With DFT-r2SCAN, we obtain for YAu4Sn(1 0 1) surface in #123 (13.5 Å slab) a work function of 4.5 eV.
With MN15, we obtain for V substituting for Te in TeO2 in C2/c (1 in 8) a theoretical largest eigenvalue gap in the neighborhood of the Fermi level of 4.972 eV, a theoretical energy of the lowest unoccupied state relative to the highest occupied state of 4.972 eV, a total spin magnetic moment of the cell of 1 μ_B and a maximum local spin moment of 0.986 μ_B. Experiment gives undoped TeO2 (P41212) a band gap of 3.58 eV (powder, 295 K, diffuse reflectance).
Calculations on Hf2TaRu(1 1 0) surface in #123 (9.1 Å slab) with MS1 yield a work function of 4.2 eV.
Calculations on La6In2NF in #225 with MS-PBEl yield an electronic density of states near the Fermi level (within about 0.4 eV) of 0.691 states/eV per atom.
With r2SCAN+D3(BJ), we obtain for the neutral O interstitial (O(i)) in Ta2Rh3 in #43 (30-atom host supercell, Rh-rich regime) a formation enthalpy of -1.7 eV.
With PET-MAD-S 1.6+D3(BJ) (machine-learned potential), we obtain for a sheet of AsP5 in Cm (1 layer) a cleaving energy of 0.4 J m⁻².
Calculations on a substitutional Cl impurity at the O site (ClO) in ScAl2CNO in #166 (site fraction 1/8) with DFT-PBEsol yield a substitutional energy of 4.9 eV.
With DFT-PBEsol, we obtain for CdZn3Se3Te in Imm2 an electron band mass of 0.07 m_0.
Calculations on Y2MnSnO6 in #146 with DFT-HSE06 yield a theoretical largest eigenvalue gap in the neighborhood of the Fermi level of 3.139 eV, a theoretical energy of the lowest unoccupied state relative to the highest occupied state of 3.139 eV and a maximum local spin moment of 4.561 μ_B.
Calculations on HoB12 in #225 with PBEsol+U yield an electronic density of states near the Fermi level (within about 0.4 eV) of 0.076 states/eV per atom, a spin polarization around the Fermi energy of -2.43 % and a maximum local spin moment of 4.007 μ_B.
With DFT-HSE06, we obtain for Sc2Zr3N4(10-10) surface in #164 (5.6 Å slab) a theoretical electronic band gap of 0.0 eV.
Calculations on the (101) surface of CaMg5La4 in P4/mmm (15.4 Å film) with HSE03 yield a theoretical electronic band gap of 0.0 eV.
Calculations on the (100) surface of YTaN2O in Pnma (11.4 Å film) with DFT-HSE06 yield a theoretical minimum vertical band gap of 3.232 eV. Experimentally, bulk YTaN2O (alloy, Pnma) has a band gap of 2.1 eV (diffuse reflectance).
Calculations on a neutral O vacancy (next to 1 W) in Sr2WAgO6 in C2/m (30-atom cell) with DFT-r2SCAN yield an electronic density of states near the Fermi level (within about 0.4 eV) of 0.130 states/eV per atom.
Calculations on CsGeBiBr6(11-20) surface in #149 (3.6 Å slab) with DFT-PBEsol yield a mean nearest-neighbour (NN) spacing of 2.734 Å, an extent of the slab's atomic coordinates along the surface normal of 3.930 Å and a smallest interatomic separation of 2.456 Å.
Calculations on HfW2RuO8 in Cmm2 with DFT-PBEsol (remark: without LO-TO splitting) yield a highest optical phonon frequency at Γ of 819 cm-1.
With PET-OMAD-S (machine-learned potential), we obtain for Zr2ZnC in #63 a G_Hill of 68.05 GPa, an E_VRH of 172.7 GPa, a Hill-averaged Poisson ratio of 0.269, a longitudinal acoustic velocity (polycrystalline average) of 5.626 km s⁻¹, a polycrystalline transverse sound velocity of 3.163 km s⁻¹ and a Debye temperature from elastic constants of 417.1 K.
With DFT-PBEsol, we obtain for Be2Y2SiO7(1 0 0) surface in #113 (10.9 Å slab) a γ_surf of 1.3 J m⁻².
With DFT-HSE06, we obtain for AgS2(0 0 1) surface in #205 (15.3 Å slab) a theoretical electronic band gap of 0.0 eV.
Calculations on In3Al3P2As4 in #21 with mBEEF (remark: doubtful: it includes the strain energy of another functional's geometry) yield a ΔHf of -0.5 eV per atom.
Calculations on HfTi2N(1 0 0) surface in #65 (4.6 Å slab) with r2SCAN+SOC yield a theoretical electronic band gap of 0.0 eV.
With DFT-r2SCAN, we obtain for Tl2HgSe2 in #55 a theoretical electronic band gap of 0.9 eV.
With DFT-HSE06, we obtain for Zr4VC2N3 in #44 an electronic density of states near the Fermi level (within about 0.4 eV) of 0.316 states/eV per atom.
With HSEsol, we obtain for CoPtAl2 in #4 a theoretical electronic band gap of 0.0 eV.
With DFT-r2SCAN, we obtain for the (110) surface of TiNbC2 in P4/mmm (8.8 Å film) a mean nearest-neighbour (NN) spacing of 2.132 Å, an extent of the slab's atomic coordinates along the surface normal of 6.708 Å and a smallest interatomic separation of 2.046 Å.
Calculations on Ca6O5F(0 1 0) surface in #12 (15.2 Å slab) with r2SCAN+D3(BJ) yield an electronic density of states near the Fermi level (within about 0.2 eV) of 0.134 states/eV per atom.
With r2SCAN+rVV10, we obtain for Sc6Al2O(1 1 1) surface in #225 (5.1 Å slab) a work function of 4.0 eV.
Calculations on ZrTi2Pd3GeSi2 in #8 with optPBE-vdW (remark: doubtful: it includes the strain energy of another functional's geometry) yield an energy of mixing ΔE_mix (reference states: Ti3Pd3GeSi2 and Zr3Pd3GeSi2, both in space group Imm2) of 9.669 meV per atom.
With HSEsol, we obtain for the (100) surface of MgLaCu2Al in I-4m2 (8.3 Å film) a work function of 3.4 eV.
Calculations on a substitutional Si impurity at the As site (SiAs) (next to 3 Al and 1 B) in AlB2As3 in #156 (site fraction 1/27) with PBE0 yield a theoretical largest eigenvalue gap in the neighborhood of the Fermi level of 0.626 eV and a theoretical energy of the lowest unoccupied state relative to the highest occupied state of 0.000 eV.
Calculations on HfZr5Au2N2 in #139 with PET-OMat-S (machine-learned potential) yield a Debye temperature from elastic constants of 331.9 K.
With rSCAN, we obtain for a substitutional Se impurity at the Si site (SeSi) in HP3-SiS2 (site fraction 1/8) a theoretical largest eigenvalue gap in the neighborhood of the Fermi level of 1.043 eV and a theoretical energy of the lowest unoccupied state relative to the highest occupied state of 1.011 eV.